DFT results

AuI2Cl [Cmcm], pressure: 1.5 GPa
functional: DFT (PBE)
volume: 31.5 Å^3/atom

MnP-type nickel germanide
functional: PET-OMAD-S (machine-learned potential)
volume: 13.1 Å^3/atom
experiment: volume 13.40 Å³/atom (diffraction)

Co4FePt3 intermetallic [I4/mmm], biaxially strained by +2% in the (001) plane
functional: PET-OMat-S (machine-learned potential)
volume: 13.2 Å^3/atom

Na4HgTl3 intermetallic [P-4m2]
functional: PET-OMAD-S (machine-learned potential)
volume: 25.1 Å^3/atom

HfSnS4 (hafnium tin sulfide) [Imma], biaxially strained by -2.25% in the (010) plane
functional: DFT (PBE)
volume: 23.4 Å^3/atom

Zn2InAl3O8 [Cm]
functional: DFT (PBEsol)
volume: 10.5 Å^3/atom

Cs2LiInBr6 (cesium lithium indium bromide) [P4/mmm]
functional: revPBE+D3(BJ)
volume: 34.2 Å^3/atom

RhCuAl2 [P4/mmm], -1% biaxial strain in the (001) plane
functional: PET-OMAD-S (machine-learned potential)
volume: 12.9 Å^3/atom